Task: estimate the r2SCAN meta-GGA result for hexagonal BaCdPb (P6₃mc).
Answer: mean atomic volume 34.0 Å³ per atom

Q: What does r2SCAN meta-GGA give for monoclinic Ca₂NbWO₆ (P2₁/c)?
A: The mean atomic volume is 12.1 Å³ per atom.

Task: estimate the r2SCAN+rVV10 result for monoclinic Cs₂TiCl₄F₂ (C2/m).
Answer: mean atomic volume 27.4 Å³ per atom

Task: estimate the r2SCAN+rVV10 result for orthorhombic CsCuSe (Cmce).
Answer: mean atomic volume 29.3 Å³ per atom

Task: estimate the DFT (PBE) result for K2RuCl6 (Fm-3m).
Answer: mean atomic volume 27.4 Å³ per atom

Task: estimate the r2SCAN meta-GGA result for NH₄I phase IV.
Answer: mean atomic volume 13.5 Å³ per atom

Q: What does DFT (PBE) give for monoclinic PbF₂ (C2/m)?
A: The mean atomic volume is 17.3 Å³ per atom.
Measurements on PbF2 (Fm-3m) find a volume of 17.46 Å³/atom (diffraction).

Q: What does r2SCAN meta-GGA give for monoclinic ZnTa₂O₆ (P2₁/c) (non-spin-polarized)?
A: The mean atomic volume is 11.4 Å³ per atom.
Experimentally, ZnTa2O6 (Pbcn) has a volume of 11.32 Å³/atom (diffraction).

Q: What does DFT (PBE) give for hexagonal Gd₃PdAl₅ (P6̄2m)?
A: The mean atomic volume is 21.2 Å³ per atom.

Q: What does r2SCAN meta-GGA give for orthorhombic KNaSiF₆ (Pna2₁)?
A: The mean atomic volume is 13.6 Å³ per atom.
In experiments on KNaSiF6 (Pnma), the volume is 13.94 Å³/atom (diffraction).

Q: What does HSE06 hybrid DFT give for monoclinic SrMgGe₂O₆ (C2/c)?
A: The mean atomic volume is 12.6 Å³ per atom.

Q: What does r2SCAN+U give for orthorhombic Sr₂CoZr₂O₇ (Cmcm)?
A: The mean atomic volume is 15.3 Å³ per atom.

Q: What does r2SCAN+D4 give for rhombohedral Bi₃AlO₆ (R3)?
A: The mean atomic volume is 14.0 Å³ per atom.

Task: estimate the r2SCAN+rVV10 result for rhombohedral Pb₃SiO₅ (R3).
Answer: mean atomic volume 15.6 Å³ per atom

Q: What does r2SCAN+rVV10 give for rhombohedral KLuTe₂ (R3̄m)?
A: The mean atomic volume is 33.7 Å³ per atom.

Task: estimate the r2SCAN meta-GGA result for cubic HoPd₂Sb (Fm3̄m).
Answer: mean atomic volume 19.2 Å³ per atom

Task: estimate the r2SCAN+rVV10 result for Pt3RhTe6 (R3m).
Answer: mean atomic volume 23.8 Å³ per atom

Q: What does r2SCAN meta-GGA give for tetragonal CsLiCdTe₂ (I4̄m2)?
A: The mean atomic volume is 34.6 Å³ per atom.

Q: What does r2SCAN meta-GGA give for tetragonal MnAlSi (P4/nmm)?
A: The mean atomic volume is 13.9 Å³ per atom.

Q: What does r2SCAN+U give for rhombohedral Li₂AlCrO₄ (R3̄m)?
A: The mean atomic volume is 8.3 Å³ per atom.

Task: estimate the PBE0 result for scheelite-type RbIO₄.
Answer: mean atomic volume 19.8 Å³ per atom
When it is measured, the volume is 19.04 Å³/atom (diffraction).

Q: What does r2SCAN meta-GGA give for triclinic TlPdNb₂O₈ (P1̄)?
A: The mean atomic volume is 12.4 Å³ per atom.

Task: estimate the HSE06 hybrid DFT result for thortveitite-type Lu₂Si₂O₇.
Answer: mean atomic volume 12.6 Å³ per atom
As measured, it has a volume of 12.51 Å³/atom (293 K, diffraction).

Task: estimate the r2SCANh result for tetragonal Ca₂MgGe₂O₇ (P4̄2₁m).
Answer: mean atomic volume 13.6 Å³ per atom

Q: What does r2SCAN meta-GGA give for rhombohedral K₂BaGe₄ (R3m)?
A: The mean atomic volume is 33.1 Å³ per atom.

Q: What does r2SCAN+U give for monoclinic Rb₂Co₂O₅ (C2/m)?
A: The mean atomic volume is 17.6 Å³ per atom.

Task: estimate the r2SCAN+D4 result for rhombohedral BiSbTe₃ (R3m).
Answer: mean atomic volume 34.3 Å³ per atom

Task: estimate the r2SCAN+rVV10 result for cubic Ba₂YRuO₆ (Fm3̄m).
Answer: mean atomic volume 14.4 Å³ per atom
When Ba2YRuO6 (Fm-3m) is measured, the volume is 14.50 Å³/atom (diffraction).

Q: What does DFT (PBE) give for hexagonal MgHf₂Al₃ (P6₃/mmc)?
A: The mean atomic volume is 18.2 Å³ per atom.

Q: What does DFT (PBE) give for monoclinic LiCrP₂S₆ (P2/c)?
A: The mean atomic volume is 23.2 Å³ per atom.

Task: estimate the r2SCAN+rVV10 result for rhombohedral Rb₂Na₄O₃ (R3̄m).
Answer: mean atomic volume 18.4 Å³ per atom

Q: What does r2SCAN meta-GGA give for orthorhombic TlBiSnS₄ (Pmma)?
A: The mean atomic volume is 29.6 Å³ per atom.